Simulation summary

When orthorhombic Sm9S8F11 (space group Imm2, no. 44) is calculated with r2SCAN (remark: 4f levels left out), the theoretical energy band gap is 1.70 eV.
We ran r2SCAN on orthorhombic YbPtSi (space group Pnma, no. 62) and found that its theoretical energy band gap is 0.00 eV.
When cubic NpPd3 (space group Pm-3m, no. 221) is calculated with r2SCAN, the theoretical energy band gap is 0.00 eV.
When InGa2AlAs4 (space group Pmn21) is calculated with HSE06, the theoretical energy band gap is 1.42 eV.
When monoclinic NbSe2Br2 (space group C2/m, no. 12) is calculated with HSE06, the theoretical energy band gap is 1.73 eV.
We ran HSE06 on tetragonal ordered TlGa0.5Al0.5Te2 (space group I-42m, no. 121) and found that its theoretical energy band gap is 0.96 eV.
We ran HSE06+D3 on tetragonal CdGa2S4 (cadmium thiogallate) (space group I-4, no. 82) and found that its theoretical energy band gap is 3.44 eV. As measured, CdGa2S4 (I-4) has a band gap of 3.44 eV.
We ran HSE06 on triclinic RuSb2Te (space group P-1, no. 2) and found that its theoretical energy band gap is 0.57 eV. In experiments on RuSb2Te (skutterudite, Im-3), the band gap is 1.2 eV.
When triclinic Cs3BiTe4 (space group P1, no. 1) is calculated with r2SCAN+rVV10, the theoretical energy band gap is 1.21 eV.
We ran HSE06 on Ba2SbH (space group R-3m) and found that its theoretical energy band gap is 1.81 eV.
When hexagonal BaGa2O4 (barium gallate) (space group P6_322, no. 182) is calculated with HSE06, the theoretical energy band gap is 4.81 eV.
We ran evGW0 on cubic Li2ZnCl4 (lithium tetrachlorozincate) (space group Fd-3m, no. 227) and found that its theoretical energy band gap is 7.80 eV.
When tetragonal TbPd2P2 (space group I4/mmm, no. 139) is calculated with r2SCAN (remark: 4f levels left out), the theoretical energy band gap is 0.00 eV.
When TlAlO2 (space group R32) is calculated with evGW0, the theoretical energy band gap is 4.07 eV.
When cubic Pt2ZrSn (space group Fm-3m, no. 225) is calculated with r2SCAN, the theoretical energy band gap is 0.00 eV.
When cubic Bi2Si3O6(BO3)2 (space group I2_13, no. 199) is calculated with G0W0 with spin-orbit coupling, the theoretical energy band gap is 6.03 eV.